DFT results

tetragonal S₅ScY₄ (I4/mmm) was studied in r2SCAN, where its atomic volume equals 20.5 Å^3/atom. tetragonal AlBa₂FO₃ (P4/nmm) was studied in r2SCAN, where its atomic volume equals 15.1 Å^3/atom. tetragonal CdGa₂Po₄ (I4̄) was studied in r²SCAN+rVV10, where its atomic volume equals 34.6 Å^3/atom. Within r2SCAN, tetragonal BiIn₂Ni₈ (P4/mmm) is found to have an atomic volume of 13.8 Å^3/atom. Within r2SCAN, orthorhombic Au₁₄CuIn (Amm2) is found to have an atomic volume of 17.4 Å^3/atom. monoclinic MnRb₂Se₆U₂ (C2/m) was studied in r²SCAN+rVV10, where its atomic volume equals 31.8 Å^3/atom. Within r2SCAN, Pd5Zn (Cmmm) is found to have an atomic volume of 14.6 Å^3/atom. Within r2SCAN, hexagonal MnNb₂V₃ (P6₃/mmc) is found to have an atomic volume of 14.7 Å^3/atom. monoclinic Ag₅Sb (C2/m) was studied in r2SCAN, where its atomic volume equals 18.7 Å^3/atom. tetragonal Hf₂Rh₃Sc (P4/mmm) was studied in r2SCAN, where its atomic volume equals 17.1 Å^3/atom. rhombohedral Ag₃Cs₂F₁₂Li (R3̄) was studied in r2SCAN, where its atomic volume equals 16.6 Å^3/atom. Within r²SCAN+rVV10, orthorhombic F₆GeZr (Cmme) is found to have an atomic volume of 13.2 Å^3/atom. tetragonal Cs₂O₄SbTl (I4̄) was studied in r²SCAN+rVV10, where its atomic volume equals 23.7 Å^3/atom. Within r2SCAN, tetragonal Co₂LaSi₂Y (P4mm) is found to have an atomic volume of 18.9 Å^3/atom. Within r2SCAN, Mn3Pd12As (P4/mmm) is found to have an atomic volume of 14.9 Å^3/atom. triclinic C₂I₁₂NY₇ (P1̄) was studied in r²SCAN+rVV10, where its atomic volume equals 34.3 Å^3/atom. Measurements on it find a volume of 34.07 Å³/atom (diffraction). Within r2SCAN, trigonal AsBaNaO₄ (P3m1) is found to have an atomic volume of 15.2 Å^3/atom. monoclinic CeCl₅Rb (C2/c) was studied in r²SCAN+rVV10, where its atomic volume equals 30.6 Å^3/atom. Within r2SCAN, orthorhombic Ca₃Ga₂Pd (Pnma) is found to have an atomic volume of 26.0 Å^3/atom. Within r2SCAN, hexagonal AlB₈Ta₃ (P6/mmm) is found to have an atomic volume of 9.0 Å^3/atom. tetragonal In₇SnSr₂ (P4̄m2) was studied in r2SCAN, where its atomic volume equals 29.7 Å^3/atom. monoclinic Ba₂NpO₆Zr (C2/m) was studied in r2SCAN, where its atomic volume equals 15.9 Å^3/atom. Within r2SCAN, orthorhombic CuGaSr₆ (Amm2) is found to have an atomic volume of 46.5 Å^3/atom. tetragonal Ga₄MgSc₅ (P4/mmm) was studied in r2SCAN, where its atomic volume equals 19.4 Å^3/atom.